crystal	symmetry	system	functional	remark	result	measured
gamma-Mg2SiO4	-	-3.6% biaxial strain parallel to (001)	PBEsol	without LO-TO splitting	top optical phonon 863 cm⁻¹	unstrained Mg2SiO4 (spinel, Fd-3m): highest zone-centre phonon 837 cm⁻¹ (powder, micro-Raman)
TiNi5	Cmmm	-	vdW-DF-C09	doubtful: it includes the strain energy of another functional's geometry	energy of formation -0.3 eV per atom	-
Ti2Co3Cu	R-3m	-	SevenNet-l3i5 (machine-learned potential)	-	energy of formation -0.3 eV per atom	-
TiMnRhGe	F-43m	+0.8% biaxial strain parallel to (001)	HISS	-	theoretical band gap 1.2 eV	-
SrCuAgGeS3Se	P1	-	PBEsol	-	lowest optical phonon at the zone centre (negative if imaginary) 35.66 cm⁻¹	-
ordered Al1.5Ga0.5NAs	Cmm2	-	LDA	-	density of states within about 0.4 eV of the Fermi level 0.169 states/eV per atom	-
CdGeN2	R-3m	-	PBEsol	-	energy of formation 0.7 eV per atom	-
ordered SrPb2Sb1.5As0.5	Cm	-	r2SCAN	-	hole mass (harmonic mean over directions) 0.436 m_e; shear modulus (Hill average) 18.00 GPa; Young's modulus (Hill average) 44.85 GPa; Poisson's ratio (Hill average) 0.246; longitudinal speed of sound in a polycrystal 2.765 km/s	-
SrPtGa3	I4mm	-	HSE12s	-	volume 21 Å³ per atom	-
Gd3YO4F4	Cm	-	PBEsol	-	density 7.236 g/cm³; mean distance to the nearest neighbour 2.322 Å; lattice constant a 12.91 Å; lattice constant b 3.820 Å; lattice constant c 6.616 Å; β of the conventional cell 99.82 °	-
ordered In0.8Ga0.2P0.2As0.8	R3m	+4.5% biaxial strain parallel to (0001)	r2SCAN	-	volume 29 Å³ per atom	-
K2HfBr6	C2/m	-	r2SCAN	-	density 4.051 g/cm³; mean distance to the nearest neighbour 2.772 Å; lattice constant a 12.95 Å; lattice constant b 7.499 Å; lattice constant c 7.652 Å; β of the conventional cell 125.7 °	-
CuTl3Sb2Te2	P-4m2	-	PET-OMAD-S (machine-learned potential)	-	volume 34 Å³ per atom	-
BaPt2As	I-42d	-1% uniaxial strain along [110]	HISS	-	energy relative to the unstrained cell 0.261 meV/atom; uniaxial stress, positive in tension -0.285 GPa	-
BeHgZn2S4	R3m	-	PBEsol	-	lowest optical phonon at the zone centre (negative if imaginary) 28.98 cm⁻¹	-
Pb3S2Se	Cmcm	-	PBEsol	doubtful	mean electron mass 0.51 electron masses	-